Simulation summary

Within PW91, TiSi$_{2}$O$_{6}$ (C222) (pressurized to 2 GPa) is found to have a calculated band-gap energy of 4.4 eV. Within GGA-PBE, MnP-type IrSi (Pnma) (remark: doubtful: it includes the strain energy of another functional's geometry) is found to have an enthalpy of formation of -0.7 eV per atom. In experiments on it, the formation enthalpy is -129 kJ/mol.